DFT results

[DFT (PBE)] InAl2NP2 (P3m1) (remark: without LO-TO splitting): top zone-centre optical mode = 513 1/cm
[PET-OMAD-S (machine-learned potential)] zincblende GaSb (F-43m) (remark: without LO-TO splitting): top zone-centre optical mode = 215 1/cm [expt.: highest zone-centre phonon = 226 cm⁻¹ (by Raman scattering, on a bulk sample)]
[DFT (PBEsol)] aluminum oxide Al2O3 (R3m) (remark: without LO-TO splitting): top zone-centre optical mode = 838 1/cm [expt.: Al2O3 (corundum, R-3c): highest zone-centre phonon = 751 cm⁻¹ (ceramic, Raman backscattering)]
[SevenNet-l3i5 (machine-learned potential)] WMo2 (Fmmm), -0.75% biaxial strain in the (001) plane (remark: without LO-TO splitting): top zone-centre optical mode = 221 1/cm
[EAM (force field)] hcp Cu (P63/mmc) (remark: without LO-TO splitting): top zone-centre optical mode = 255 1/cm
[MACE-MPA-0 (machine-learned potential)] barium zirconium hafnium oxide Ba3ZrHf2O9 (P4/mmm) (remark: without LO-TO splitting): top zone-centre optical mode = 736 1/cm
[EAM (force field)] WCoNi2 intermetallic (F-43m) (remark: without LO-TO splitting): top zone-centre optical mode = 256 1/cm
[DFT (PBE)] cubic NaTaO3 (Pm-3m) (remark: without LO-TO splitting): top zone-centre optical mode = 563 1/cm
[PET-OMAD-S (machine-learned potential)] CsCl-type PtAl, +1.5% biaxial strain parallel to (001), zero out-of-plane strain (remark: without LO-TO splitting): top zone-centre optical mode = 207 1/cm
[GFN1-xTB (tight binding)] 3R graphite (C), (0001) plane strained biaxially by -0.75% (remark: without LO-TO splitting): top zone-centre optical mode = 1548 1/cm [expt.: unstrained C (diamond, Fd-3m): highest zone-centre phonon = 1332 cm⁻¹ (single crystal, Raman)]
[AM05] wurtzite InSb, (0001) plane strained biaxially by -2% (remark: without LO-TO splitting): top zone-centre optical mode = 185 1/cm [expt.: unstrained InSb (zinc blende, F-43m): highest zone-centre phonon = 180 cm⁻¹ (Raman spectroscopy)]
[MACE-MPA-0 (machine-learned potential)] barium bismuth niobium oxide Ba2BiNbO6 (P4/mmm) (remark: without LO-TO splitting): top zone-centre optical mode = 672 1/cm